Task: estimate the DFT (LDA) result for rock-salt CTa (Fm-3m, no. 225).
Answer: B0 360 GPa
When CTa (Fm-3m) is measured, the bulk modulus is 330 GPa.

Q: What does DFT-r2SCAN give for Al2Ga2O8Si (Cm, no. 8) (+1.5% equibiaxial strain in (001))?
A: The calculated direct band gap is 3.935 eV.

Q: What does Stillinger-Weber (force field) give for CdHgSe2 (P3m1) (-2.4% uniaxial strain along [1-100])?
A: The V/N is 27.6 Å3/atom.

Q: What does EAM (force field) give for AgCo (P-6m2, no. 187) (-1% equibiaxial strain in (11-20))?
A: The V/N is 14.1 Å3/atom.

Q: What does PET-OMat-S (machine-learned potential) give for Al3NP2 (P3m1, no. 156)?
A: The V/N is 17.2 Å3/atom.

Q: What does DFT-PBEsol give for BO4P (C2, no. 5)?
A: The density ρ is 2.808 g/cm3, the mean distance to the closest neighbouring atom is 1.441 angstrom, the lattice constant a is 7.468 angstrom, the cell parameter along the b axis is 4.894 angstrom, the length of lattice vector c is 10.27 angstrom and the angle between the a and c axes of the conventional cell is 91.45 °.
When BO4P (tetragonal, I-4) is measured, the density is 2.804 g/cm³ (X-ray density, grown by chemical transport).

Q: What does DFT (LDA) give for α-SnO (P4/nmm) (+2.4% uniaxial strain along [001])?
A: The lowest zone-center optical phonon frequency (negative if imaginary) is 114.6 1/cm.

Task: estimate the DFT-PBEsol result for YSc2Ga3N6 (C2) (+0.5% biaxial strain in the (010) plane).
Answer: first-shell N bond distance (max.) 2.347 angstrom and out-of-plane strain ε⊥ for the (010) orientation -0.274 %

Task: estimate the DFT-PBEsol result for GaP2Y (P-4m2, no. 115) (lattice fixed to that of InGaP2).
Answer: calculated Eg 0.23 eV

Task: estimate the DFT-r2SCAN result for Ti (Fm-3m).
Answer: D(E) averaged from about 0.4 eV below to about 0.4 eV above EF 1.539 states/eV per atom

Task: estimate the DFT-PBEsol result for CrMnO4 (P21/m) (+1.6% uniaxial strain along [001]).
Answer: V/N 10.1 Å3/atom
When unstrained CrMnO4 (Cmcm) is measured, the volume is 12.84 Å³/atom (298 K, diffraction).

Task: estimate the DFT-PBE result for awaruite (FeNi3).
Answer: magnetic moment 1.19 μB per atom
Experimentally, it has a saturation moment per atom of 1.183 μB (magnetic induction).

Q: What does SCAN give for CsVO2 (P4/mmm) (remark: not the ground state)?
A: The D(E) averaged from about 0.2 eV below to about 0.2 eV above EF is 0.758 states/eV per atom, the mean Fermi speed is 2.849 10⁵ m/s, the electron spin polarization in an energy window around EF is 57.14 % and the largest on-site spin moment is 2.656 μB.

Q: What does WC give for Ba2O6RuTi (P4/mmm, no. 123) (-1% equibiaxial strain in (001))?
A: The D(E) averaged from about 0.2 eV below to about 0.2 eV above EF is 0.377 states/eV per atom.

Task: estimate the PET-OMAD-S (machine-learned potential) result for Hf4N5Zr (Immm, no. 71).
Answer: lowest zone-center optical phonon frequency (negative if imaginary) 107.6 1/cm

Q: What does DFT-r2SCAN give for a two-dimensional (2D) nanosheet of PtS2Se2Ti (lattice fixed to that of SnPtS2Se2) (remark: doubtful)?
A: The conduction band minimum below the vacuum level is 5.32 eV.

Task: estimate the PET-OMat-S (machine-learned potential) result for CoFeNiPt (Pmmm, no. 47) (under uniaxial strain of +0.8% in the [001] direction).
Answer: V/N 12.4 Å3/atom

Task: estimate the DFT-PBEsol result for BaSrMnWO6 (F-43m) (at 4 GPa) (remark: doubtful: the k-mesh, or the interpolation on it, may be too coarse).
Answer: magnetic moment 0.29 μB per atom

Task: estimate the DFT-PBEsol result for a two-dimensional (2D) nanosheet of PdS3Se3Ta2 (uniaxial ΔL/L0 = +4.8% along the in-plane direction orthogonal to a shortest lattice vector).
Answer: D(E) averaged from about 0.2 eV below to about 0.2 eV above EF 0.121 states/eV per atom

Task: estimate the PBE0@PBE result for NbO5Ta (Cm, no. 8) (strained +2.25% in shear between [100] and [010]).
Answer: calculated direct band gap 5.546 eV

Task: estimate the DFT-PBEsol result for hexagonal close-packed Al.
Answer: B0 80 GPa
In the lab, Al (fcc, Fm-3m) shows a bulk modulus of 76 GPa (298 K, from elastic constants).

Q: What does DFT-r2SCAN give for InO4ScZn (R3m, no. 160) (+1.5% equibiaxial strain in (11-20))?
A: The CBM effective mass is 0.28 m_e.

Task: estimate the DFT-PBEsol result for bütschliite C2CaK2O6 (-2% equibiaxial strain in (10-10)).
Answer: lattice constant a 5.401 angstrom, length of lattice vector c 17.64 angstrom, density ρ 2.710 g/cm3, mean distance to the closest neighbouring atom 1.652 angstrom, shortest bond length from K to its first coordination sphere 2.764 angstrom and first-shell K bond distance (max.) 2.982 angstrom
When unstrained C2CaK2O6 (buetschliite, R-3m) is measured, the density is 2.61 g/cm³. When unstrained C2CaK2O6 (bütschliite, R-3m) is measured, a = 5.38, c = 18.12 Å.

Task: estimate the DFT-PBEsol result for 2H-CSi (P63mc, no. 186) (ε = -1.5% along [11-20], all other strain components zero) (remark: without LO-TO splitting).
Answer: maximum zone-center phonon frequency (no LO-TO splitting) 835 1/cm
When unstrained CSi (3-layer polytype, F-43m) is measured, the highest zone-centre phonon is 795 cm⁻¹ (Raman).